First-principles data

With LDA, we obtain for Hg₅SeTe₄ [I4̄, #82] (remark: doubtful: it includes the strain energy of another functional's geometry) a ΔHf of -0.2 eV/atom. Calculations on Cu₃In₂AlO₆ [C2/m, #12] (+1.5% uniaxial strain along [001]) with PBEsol+D3 (remark: doubtful) yield a hole effective mass (harmonic mean over directions) of 1.287 m0. Calculations on InB₂P₃ [R3, #146] (+2% biaxial strain in the (11-20) plane) with MACE-MPA-0+D3(BJ) (machine-learned potential) yield an atomic volume of 16 Å³ per atom. With PBE, we obtain for TiNbMo₂ [C2/m, #12] a density of states N(E) averaged over approximately EF ± 0.2 eV of 1.132 states/eV per atom, an average band velocity magnitude at EF of 4.474 10⁵ m/s, an arithmetic mean of the Voigt and Reuss shear moduli of 55.01 GPa, a Young's modulus E in the Hill approximation of 150.7 GPa, a Poisson's ratio (Hill) of 0.370 and an isotropic aggregate VP of 5.630 km s⁻¹. With LAK, we obtain for MoReTe₄ [P6̄m2, #187] a magnetization M of 0.2 μ_B/atom. With PET-OMAD-S (machine-learned potential), we obtain for Na2BaMgPNO8 [P3] an atomic volume of 12 Å³ per atom. Calculations on B82 Ni₂In with PBEsol yield a ΔHf of -0.1 eV/atom. With CHGNet 0.3.0 (machine-learned potential), we obtain for InAl3NAs3 [Cm] (+1% biaxial strain in the (001) plane) an atomic volume of 21 Å³ per atom. With PBE, we obtain for SnCu5O6 [P3m1] a density of states N(E) averaged over approximately EF ± 0.4 eV of 0.982 states/eV per atom. With PBE+D3(BJ), we obtain for ScGaSe₂Te [R3m, #160] an atomic volume of 24 Å³ per atom. With PBE, we obtain for CuGaSeTe [Cc, #9] (+2% biaxial strain in the (100) plane) an a-axis lattice constant of 8.317 Å, a cell parameter along the b axis of 8.496 Å, a length of lattice vector c of 7.300 Å, a density of 5.399 g/cc, a nearest-neighbor distance averaged over all atoms of 2.515 Å and a minimum first-shell distance around Cu of 2.461 Å. Calculations on InGaAs₂ [P3m1, #156] (+0.75% biaxial strain in the (11-20) plane) with r2SCAN yield a strain perpendicular to the (112̄0) plane of -0.457 %. Calculations on Fe₂Co₃Ni₃ [P4̄m2, #115] with PET-OMat-S (machine-learned potential) yield a bulk modulus of 175 GPa. In the lab, Y2WO6 (P2/c) shows a formation enthalpy of -2929 kJ/mol. Calculations on Y₂WO₆ [Cmce, #64] with r2SCAN yield a ΔHf of -3.2 eV/atom. With revTPSS, we obtain for LiTaSe3 [R-3c] (remark: doubtful) a density of states N(E) averaged over approximately EF ± 0.2 eV of 0.093 states/eV per atom. With r2SCAN, we obtain for α-LiMgP (-0.5% uniaxial strain along [110]) an atomic volume of 18 Å³ per atom. Calculations on HfZr2TiO8 [I-4] (+2% uniaxial strain along [110]) with PBEsol yield an atomic volume of 11 Å³ per atom. Calculations on BaPbO₃ [Imma, #74] (started as Imma) with PBEsol yield a ΔHf of -1.8 eV/atom. Calculations on HfZrO₄ [P4/mmm, #123] (at 8 GPa) with PET-MAD-S 1.6 (machine-learned potential) yield an atomic volume of 11 Å³ per atom. With PET-OMAD-S (machine-learned potential), we obtain for AlIn₂N₃ [P3̄m1, #164] an atomic volume of 11 Å³ per atom. With PBEsol+D3, we obtain for Ga₅NSb₄ [I4̄, #82] a calculated E_gap of 0.0 eV. Calculations on Ti₂ZrNbGe₂Si₆ [C222, #21] with PW91 yield a calculated E_gap of 0.0 eV. Measurements on ScB2 (P6/mmm) find a volume of 10.08 Å³/atom (diffraction). Calculations on AlB2-type ScB₂ with LAK yield an atomic volume of 10 Å³ per atom. Calculations on Ca₂Pb₃Si₃ [P4̄m2, #115] with PBEsol yield an a-axis lattice constant of 4.514 Å, a length of lattice vector c of 9.091 Å, a density of 7.048 g/cc and a nearest-neighbor distance averaged over all atoms of 3.132 Å.